Computed values

HSE06@PBE run on orthorhombic Mo2SSe3 in Pmn2_1, 2D form, layer count 2 (remark: doubtful) finished: conduction band minimum below the vacuum level = 3.99 eV
DFT-PBE run on trigonal Cs2PtC2 in P-3m1, (11-20) face, d_slab = 5.8 Å finished: surface energy per unit area = 0.15 J/m^2
PET-OMAD-S (machine-learned potential) run on orthorhombic Cs2HgGeCl6 in Amm2, point defect Vac_Cs⁰, 30-atom cell, μi = μi(pure element) finished: formation enthalpy = 4.01 eV
DFT-PBEsol run on B82-Zr2Al in P63/mmc, (11-20) surface, 9.7 Å film finished: nearest-neighbor distance averaged over all atoms = 2.836 Å, vertical distance between the film's topmost and bottommost nuclei = 7.282 Å, shortest interatomic distance = 2.780 Å
PBE+D3(BJ) run on monoclinic TiMoS4 in Cm finished: a-axis lattice constant = 11.68 Å, lattice constant b = 3.203 Å, unit cell dimension c = 5.634 Å, crystallographic density Dx = 4.350 g/cm³, nearest-neighbor distance averaged over all atoms = 2.397 Å, lattice parameter β (conventional cell) = 99.81 degrees
DFT-PBEsol run on TiSiO4 in Cmmm, (100) surface, 12.5 Å film finished: calculated bandgap energy = 1.27 eV
DFT-PBEsol run on BeCo2Si in Fm-3m, (110) surface, 3.8 Å film finished: density of states within about 0.2 eV of the Fermi energy = 0.943 states/eV per atom
DFT-r2SCAN run on rhombohedral Zr3NbC4 in R-3m, point defect Sn_Nb, 1-in-4 replacement finished: a-axis lattice constant = 3.304 Å, unit cell dimension c = 32.30 Å, avg. dopant–NN distance (6 neighbors) = 2.341 Å, atomic volume change ΔΩ/Ω0 = 1.160 %
DFT-PBE run on C54 TiSi2 in Fddd, (001) surface, 8.5 Å film finished: surface energy per unit area = 1.94 J/m^2
DFT-PBE run on delta-AuSn, (11-20) face, d_slab = 6.5 Å finished: workfunction = 4.42 eV
DFT-PBE run on rhombohedral LiHgP in R3m, point defect Vac_Hg⁰, (111) biaxial strain ε = +3%, 24-atom cell, relative to the pure elements (remark: doubtful) finished: formation enthalpy = 1.38 eV
DFT (LDA) run on orthorhombic Al8AsPSb6 in Amm2 (remark: doubtful) finished: orientationally averaged effective hole mass (harmonic average) = 0.342 m_e
DFT-PBE run on B27 FeB, (001) face, d_slab = 4.0 Å finished: net magnetization = 1.01 μB per atom
DFT-PBE run on TiSi, slab model of the (010) surface, roughly 10 Å in thickness, outermost Ti sites occupied by Hf finished: workfunction = 3.43 eV
DFT-PBE run on hexagonal CaFCl in P6_3/mmc, point defect H_i⁰, 24-atom host supercell finished: largest atomic shift in the host crystal = 0.395 Å
DFT-PBE run on tetragonal YScInN3 in I4mm finished: a-axis lattice constant = 3.345 Å, unit cell dimension c = 14.18 Å, crystallographic density Dx = 6.084 g/cm³, nearest-neighbor distance averaged over all atoms = 2.275 Å, shortest interatomic distance = 2.227 Å
PET-OMAD-S (machine-learned potential) run on tetragonal SbSe3 in P4/mmm finished: formation enthalpy = 0.09 eV/atom
optB88-vdW run on cubic AlIn3N4 in P-43m finished: K0 = 131 GPa
MACE-MPA-0 (machine-learned potential) run on rhombohedral ScZnInO4 in R3m finished: lowest optical-branch frequency at the BZ center (negative for an imaginary mode) = 77.65 1/cm
PET-MAD-S 1.6 (machine-learned potential) run on monoclinic Al2Cu in C2/m, (100) face, d_slab = 6.7 Å finished: surface energy per unit area = 1.05 J/m^2
DFT-PBEsol run on CoCuAl2 in P4/mmm finished: K0 = 150 GPa
DFT-PBE run on SrS, slab model of the (001) surface, roughly 12 Å in thickness, outermost Sr sites occupied by Ba finished: VBM depth below vacuum = 3.81 eV
DFT-PBEsol run on HfZrGeTiO8 in P2 (remark: doubtful) finished: orientationally averaged effective hole mass (harmonic average) = 2.241 m_e
PBE+D3(BJ) run on monoclinic SnGeSe4 in P2/m, 2D form, 1-layer finished: nearest-neighbor distance averaged over all atoms = 2.609 Å, distance between the outermost atomic planes = 3.149 Å, a-axis lattice constant = 3.708 Å, lattice constant b = 6.432 Å
DFT-PBE run on rhombohedral GeS in R3m finished: mean atomic volume = 21.1 Å^3/atom [lab value: GeS (Pnma): volume 20.48 Å³/atom (diffraction)]
PBE+D3(BJ) run on Ti4S4TeSe3 in P3m1, sheet, 2 layers finished: workfunction = 5.39 eV
DFT (LDA) run on orthorhombic CoFe in Imma, (001) face, d_slab = 4.0 Å finished: density of states within about 0.2 eV of the Fermi energy = 0.820 states/eV per atom, spin polarization near EF = -52.68 %, largest local spin magnetic moment μ_spin = 2.834 μB
DFT-r2SCAN run on CoSn2, slab model of the (101) surface, roughly 8 Å in thickness, outermost Sn sites occupied by Bi finished: calculated bandgap energy = 0.00 eV
revPBE run on trigonal In2MoO6 in P-31m, point defect Vac_O⁰, 27-atom cell, μi = μi(pure element) (remark: doubtful: it includes the strain energy of another functional's geometry) finished: formation enthalpy = 2.28 eV
PET-OMat-S (machine-learned potential) run on rhombohedral Mg2CdZn2S5 in R3m (remark: without LO-TO splitting) finished: highest optical phonon frequency at Γ = 375 1/cm
DFT-r2SCAN run on monoclinic TaNb3O10 in Cm (remark: doubtful: it includes the strain energy of another functional's geometry) finished: energy of mixing ΔE_mix (reference states: Ta2O5 and Nb2O5, both in space group Cmmm) = -0.288 meV per atom
DFT-PBEsol run on tetragonal TiGeSb in P4/nmm, (100) face, d_slab = 9.2 Å finished: workfunction = 4.30 eV